[r²SCAN] Hf3N4 (space group Fd-3m), (100) surface: VBM depth below vacuum = 4.7 eV
[r2SCAN+rVV10] 2H-tantalum(IV) sulfide (space group P63/mmc): crystallographic density Dx = 6.89 g/cm³, E_hull (compound itself excluded from the hull) = -11 meV atom⁻¹, DOS(EF) = 0.48 per eV per atom [experiment: density 6.86 g/cm³ (hexagonal)]
[r2SCAN+rVV10] Ga2ZnCu4GeS8 (space group P-42m), (102) slab (remark: may be polar): surface energy γ = 0.7 J/m2
[G₀W₀@r2SCAN (with r2SCAN's spin-orbit coupling added)] Ga3Al2O10As (space group R-3): calculated lowest direct energy gap at the G0W0 level including spin–orbit interaction = 5.53 eV, lowest direct bandgap relative to the fundamental bandgap (one-shot GW with spin-orbit interaction) = 0.34 eV
[r²SCAN] KW19N30 (space group P-6): crystallographic density Dx = 11.22 g/cm³, E_hull (compound itself excluded from the hull) = 70 meV atom⁻¹, cohesion energy = 6.41 eV atom⁻¹, DOS(EF) = 0.18 per eV per atom
[HSE06 with spin-orbit coupling where it matters, at 300 K] SrEr2Te4 (space group R-3m), carriers: electrons (remark: without spin-orbit coupling): conduction-band DOS effective mass from HSE06 = 1.23 m_e
[HSE] ludwigite Cu2AlO5B: cell volume per atom = 9 Å^3/atom
[r2SCAN+rVV10] Ca2Cs7H11 (space group C2/m), (10-1) slab: VBM depth below vacuum = 3.8 eV
[the study of a defect (r2SCAN+rVV10, against HSE06's band edges)] Cu2GeI4 (space group P-3m1), interstitial H: mid-gap defect formation energy in the most favourable chemical-potential limit = 1.49 eV
[r2SCAN+rVV10, against HSE06's band edges] Mo2HgSe4 (space group P-3m1), hydrogen in an interstitial position (H_i): donor energy level below the bottom of the conduction band = 0.13 eV, acceptor transition level relative to the valence band maximum = 0.66 eV, depth of the deepest CTL from the closest band edge = 0.13 eV, ΔE_form(H_i, q = +1) at the VBM = 1.29 eV
[r²SCAN] RuSmGe (space group P4/nmm), elements: metals: energy cost of the most favourable interchange of two atoms of different species = 3.34 eV
[r²SCAN] Mn5Si3B (space group P63/mcm): net magnetic moment μ = 1.4 μB/atom
[HSE] YCu2ScTe2Se2 (space group P3m1): calculated E_gap = 1.3 eV
[HSE] NaCaScSe3 (space group C2/m): cell volume per atom = 24 Å^3/atom
[r²SCAN] CrTiO5 (space group Cc): calculated E_gap = 2.1 eV
[r²SCAN] Ni2IrPt5Si8 (space group Cm), no spin: cell volume per atom = 14 Å^3/atom
[r²SCAN] CaNi2O2 (space group P-3m1): incompressibility = 131 GPa
[r²SCAN] NbTiAlO6 (space group Cmmm): modulus of rigidity (G) = 124 GPa, Young's modulus = 317 GPa
[r²SCAN] RuLaBaGeO (space group P4/nmm) (remark: the magnetic order is undecided): net magnetic moment μ = 0.1 μB/atom
[r²SCAN] Rh2ZrY (space group Fm-3m): modulus of rigidity (G) = 26 GPa, Young's modulus = 74 GPa
[r²SCAN] Ga2Ni (space group I4/mmm), neutral nickel vacancy (VNi), Ni-rich: E_f = 1.4 eV
[r²SCAN] Ba7Sr6HgO28 (space group P-1), (032) slab: VBM depth below vacuum = 4.6 eV
[HSE] Ti3O3N2 (space group Cmc21): E_hull (compound itself excluded from the hull) = 0 meV atom⁻¹
[r²SCAN] TlSc3B5 (space group R-3m): crystallographic density Dx = 5.93 g/cm³, cohesion energy = 5.76 eV atom⁻¹, DOS(EF) = 0.383 per eV per atom
[HSE] Ni3Zr3As4 (space group I-43d): calculated lowest direct bandgap = 1.28 eV
[r2SCAN+U+rVV10] NiSe2O7 (space group C2/c): crystallographic density Dx = 3.93 g/cm³
[GW (G₀W₀@r2SCAN)] scheelite-type scandium orthovanadate (space group I41/a): calculated E_gap = 4.1 eV [experiment: ScVO4 (I41/amd): optical gap 3.49 eV (77 K, lowest band of the luminescence excitation spectrum)]
[r2SCAN+rVV10] Sc2Si2Te3Se2S (space group P1): modulus of rigidity (G) = 17 GPa, Young's modulus = 43 GPa
[r²SCAN] IrEr6I10 (space group P-1), (010) slab (remark: on (010), next to Er): r2SCAN H2* dissociation barrier = 0.93 eV, dissociative adsorption barrier of gas-phase H2 (r2SCAN) = 0.79 eV, DFT-r2SCAN transition-state energy for bond cleavage in H2 = 0.79 eV
[r2SCAN+rVV10] Cs3Sc8Zr4O8N8 (space group P3): crystallographic density Dx = 5.19 g/cm³, E_hull (compound itself excluded from the hull) = 40 meV atom⁻¹, cohesion energy = 6.56 eV atom⁻¹, DOS(EF) = 0.12 per eV per atom
[r2SCAN+rVV10] SnGa2MgAs4 (space group I-42m), (103) slab: surface energy γ = 0.8 J/m2
[r2SCAN+U+rVV10] Tc2NiO8 (space group P-3m1): cell volume per atom = 15 Å^3/atom